First-principles data

[DFT-LDA] alpha-BeCl₂ (Ibam, #72): theoretical electronic band gap = 6.14 eV
[HSE06@PBE] cubic BAs, (1 1 0) facet, thickness t = 11.8 Å: theoretical electronic band gap = 0.91 eV; vs expt.: BAs (cubic, F-43m): band gap = 2.1 eV (single crystal, (110) face, approximate, interior of cleaved surface, p-type, possible tip-induced band bending, scanning tunnelling spectroscopy)
[PBE+D3(BJ)] BiSbSe₃ (R3m, #160), isolated sheet, 1 ML: theoretical electronic band gap = 0.72 eV
[DFT-LDA] InBAlAs₃ (Imm2, #44), (1 0 0) facet, thickness t = 3.8 Å: theoretical electronic band gap = 0.56 eV
[HSE06@PBE] anosovite-type Ta₃N₅, (0 0 1) facet, thickness t = 10.2 Å: theoretical electronic band gap = 2.39 eV
[DFT-LDA] NiW (P4/mmm, #123): theoretical electronic band gap = 0.00 eV
[r²SCAN] PbFCl-type ZrOS, (1 0 0) facet, thickness t = 5.4 Å: theoretical electronic band gap = 1.98 eV
[DFT-LDA] Mg2Hg (Pnma): theoretical electronic band gap = 0.00 eV; vs expt.: Mg2Hg (phase not stated): band gap = 0 eV (a metal, no gap)
[HSE06@PBE] ordered In₀.₂₅Ga₀.₇₅N (Cm, #8): theoretical electronic band gap = 2.17 eV; vs expt.: In0.25Ga0.75N (alloy, P63mc): band gap = 2.55 eV (film, 105 nm, 295 K, optical transmission)
[HSE06@PBE] GaBiO₃ (C2/m, #12), (0 0 1) facet, thickness t = 13.8 Å: theoretical electronic band gap = 3.20 eV
[PBE0] half-Heusler NiTiSi: theoretical electronic band gap = 1.72 eV
[GGA-PBE] ω-Ti, (10-10) facet, thickness t = 5.1 Å: theoretical electronic band gap = 0.00 eV; vs expt.: bulk Ti (hexagonal): band gap = 0 eV (a metal, no gap)